Experiment gives Pt2Si3 (P63/mmc) a = 3.841, c = 11.924 Å (film, X-ray diffraction). Within PBE, Pt2Si3 (P63/mmc) (+0.8% biaxial strain in the (0001) plane) is found to have a lattice constant a of 3.970 Å, a lattice constant c of 12.04 Å, a density of 9.588 g/cm³, a mean distance to the nearest neighbour of 2.487 Å, a shortest distance from Si to its first shell of neighbours of 2.442 Å and a longest distance from Si to its first shell of neighbours of 2.667 Å. Within PBE, SnSiO₄ (P2₁) is found to have a lattice constant a of 5.295 Å, a lattice constant b of 4.869 Å, a lattice constant c of 7.740 Å, a density of 3.509 g/cm³, a mean distance to the nearest neighbour of 1.745 Å and a β of the conventional cell of 90.05 °. When Ba2Bi2O5 (P21/c) is measured, a = 7.341, b = 7.579, c = 6.072 Å (synchrotron X-ray and neutron powder diffraction, on the paper's own axes). Ba2Bi2O5 (P21/c) was studied in PBE, where its lattice constant a equals 7.570 Å, its lattice constant b equals 7.496 Å, its lattice constant c equals 6.379 Å, its density equals 7.223 g/cm³, its mean distance to the nearest neighbour equals 2.234 Å and its β of the conventional cell equals 101.1 °. Experiment gives FeAsS (P21/c) a = 5.761, b = 5.684, c = 5.767 Å (single crystal, 298 K, single-crystal X-ray diffraction, on the paper's own axes). Experiment gives unstrained FeAsS (arsenopyrite, P21/c) a density of 6.1 g/cm³ (298 K). FeAsS (P21/c) (+2% biaxial strain in the (100) plane) was studied in PBEsol, where its lattice constant a equals 5.657 Å, its lattice constant b equals 5.717 Å, its lattice constant c equals 5.810 Å, its density equals 6.237 g/cm³, its mean distance to the nearest neighbour equals 2.246 Å and its shortest distance from As to its first shell of neighbours equals 2.385 Å. Sr₃Ti₂SnO₉ (P4/mmm) was studied in PBE, where its lattice constant a equals 4.006 Å, its lattice constant c equals 11.97 Å, its density equals 5.370 g/cm³, its mean distance to the nearest neighbour equals 2.140 Å, its shortest distance from Sn to its first shell of neighbours equals 2.003 Å and its longest distance from Sn to its first shell of neighbours equals 2.092 Å. Within PBE, AuPbO₂ (P6₃/mmc) is found to have a lattice constant a of 3.757 Å, a lattice constant c of 12.44 Å, a density of 9.524 g/cm³, a mean distance to the nearest neighbour of 2.107 Å, a shortest distance from O to its first shell of neighbours of 1.997 Å and a longest distance from O to its first shell of neighbours of 1.997 Å. As measured, SbO2 (C2/c) has a = 12.057, b = 4.835, c = 5.384 Å (single crystal, single-crystal X-ray diffraction, on the paper's own axes). As measured, unstrained SbO2 (phase not stated) has a density of 6.64 g/cm³ (artificial, from specific gravity). Within PBEsol, clinocervantite (antimony tetroxide) (+3% uniaxial strain along [100]) is found to have a lattice constant a of 12.43 Å, a lattice constant b of 4.840 Å, a lattice constant c of 5.382 Å, a density of 6.531 g/cm³, a mean distance to the nearest neighbour of 2.013 Å and a shortest distance from Sb to its first shell of neighbours of 1.978 Å. Within PBE+D3(BJ), TiMoS₂Se₂ (P6̄m2) is found to have a lattice constant a of 3.292 Å, a lattice constant c of 12.04 Å, a density of 5.375 g/cm³ and a mean distance to the nearest neighbour of 2.476 Å. Sn3Si5 (C2/c) (-2.4% uniaxial strain along [100]) was studied in PBE, where its lattice constant a equals 8.162 Å, its lattice constant b equals 11.88 Å, its lattice constant c equals 9.309 Å, its density equals 4.062 g/cm³, its mean distance to the nearest neighbour equals 2.446 Å and its shortest distance from Si to its first shell of neighbours equals 2.347 Å. Within PBEsol, Sr₂TiZrO₆ (P4/mmm) (at 1.5 GPa) is found to have a lattice constant a of 4.021 Å, a lattice constant c of 7.974 Å, a density of 5.286 g/cm³, a mean distance to the nearest neighbour of 2.126 Å, a shortest distance from Sr to its first shell of neighbours of 2.754 Å and a longest distance from Sr to its first shell of neighbours of 2.910 Å. Within PBE, GaAlNP (R3m) is found to have a lattice constant a of 3.549 Å, a lattice constant c of 17.54 Å, a density of 3.689 g/cm³, a mean distance to the nearest neighbour of 2.050 Å, a shortest distance from Ga to its first shell of neighbours of 2.133 Å and a longest distance from Ga to its first shell of neighbours of 2.355 Å. Cr₂PAs (P6̄m2) (at 4.5 GPa) was studied in PBE, where its lattice constant a equals 3.463 Å, its lattice constant c equals 5.513 Å, its density equals 6.087 g/cm³, its mean distance to the nearest neighbour equals 2.409 Å, its shortest distance from As to its first shell of neighbours equals 2.469 Å and its longest distance from As to its first shell of neighbours equals 2.469 Å. Within PBE+U, Sr₃RhCrO₆ (R3̄c) is found to have a lattice constant a of 9.644 Å and a lattice constant c of 11.17 Å. As measured, unstrained In2Te3 (F-43m) has a density of 5.78 g/cm³ (300 K). Within PBE, In₂Te₃ (indium(III) telluride) (Imm2) (+1% uniaxial strain along [001]) is found to have a lattice constant a of 4.456 Å, a lattice constant b of 13.38 Å, a lattice constant c of 6.451 Å, a density of 5.288 g/cm³, a mean distance to the nearest neighbour of 2.808 Å and a shortest distance from Te to its first shell of neighbours of 2.768 Å. When VCl3 (R-3) is measured, a = 6.045, c = 17.45 Å (X-ray diffraction) and the density is 2.87 g/cm³ (X-ray density). VCl₃ (vanadium(III) chloride) (R3̄) was studied in PBE+D3(BJ), where its lattice constant a equals 5.933 Å, its lattice constant c equals 17.27 Å, its density equals 2.976 g/cm³, its mean distance to the nearest neighbour equals 2.367 Å, its shortest distance from V to its first shell of neighbours equals 2.367 Å and its longest distance from V to its first shell of neighbours equals 2.369 Å. GePb₃C₃Sn (Pm) (+2% biaxial strain in the (100) plane) was studied in PBEsol, where its lattice constant a equals 6.756 Å, its lattice constant b equals 3.844 Å, its lattice constant c equals 6.980 Å, its density equals 8.280 g/cm³, its mean distance to the nearest neighbour equals 2.321 Å and its shortest distance from Pb to its first shell of neighbours equals 2.265 Å. Eu₂Cu₉Mn₃P₇ (Pm) was studied in PBE+U, where its lattice constant a equals 9.573 Å, its lattice constant b equals 3.849 Å, its lattice constant c equals 9.579 Å and its β of the conventional cell equals 120.0 °. Within PBEsol, CdHgAsBr (R3m) is found to have a lattice constant a of 4.462 Å, a lattice constant c of 21.46 Å, a density of 6.299 g/cm³, a mean distance to the nearest neighbour of 2.634 Å, a shortest distance from Cd to its first shell of neighbours of 2.590 Å and a longest distance from Cd to its first shell of neighbours of 2.590 Å. Within PBE+D3(BJ), Ga₄TeSe₂S (P3m1) is found to have a lattice constant a of 3.813 Å, a lattice constant c of 15.84 Å, a density of 4.967 g/cm³ and a mean distance to the nearest neighbour of 2.467 Å. A free-standing 2D crystal of TiMoTe₄ (-2% uniaxial strain along a shortest lattice vector) was studied in PBEsol, where its lattice constant a equals 3.213 Å, its lattice constant b equals 6.450 Å, its mean distance to the nearest neighbour equals 2.731 Å, its height between the outermost atoms equals 4.215 Å, its shortest distance from Ti to its first shell of neighbours equals 2.717 Å and its longest distance from Ti to its first shell of neighbours equals 3.213 Å. GeSi₃C₃Sn (P3m1) (+1.6% uniaxial strain along [11-20]) was studied in PBE, where its lattice constant a equals 3.405 Å, its lattice constant c equals 11.38 Å, its density equals 4.482 g/cm³, its mean distance to the nearest neighbour equals 1.969 Å, its shortest distance from Sn to its first shell of neighbours equals 2.136 Å and its longest distance from Sn to its first shell of neighbours equals 2.142 Å. Within PBE, PtCrO2 (C2/m) (+1.5% uniaxial strain along [001]) is found to have a lattice constant a of 4.943 Å, a lattice constant b of 2.946 Å, a lattice constant c of 6.446 Å, a density of 10.23 g/cm³, a mean distance to the nearest neighbour of 1.998 Å and a shortest distance from Cr to its first shell of neighbours of 1.984 Å. AuScCl₄ (C2/m) was studied in PBE+D3(BJ), where its lattice constant a equals 11.71 Å, its lattice constant b equals 3.726 Å, its lattice constant c equals 7.190 Å, its density equals 4.073 g/cm³, its mean distance to the nearest neighbour equals 2.524 Å and its β of the conventional cell equals 94.24 °. WMoS₃Se (P3m1) (-3% biaxial strain in the (0001) plane) was studied in PBE+D3(BJ), where its lattice constant a equals 3.087 Å, its lattice constant c equals 12.39 Å, its density equals 7.384 g/cm³, its mean distance to the nearest neighbour equals 2.408 Å, its shortest distance from Se to its first shell of neighbours equals 2.512 Å and its longest distance from Se to its first shell of neighbours equals 2.512 Å.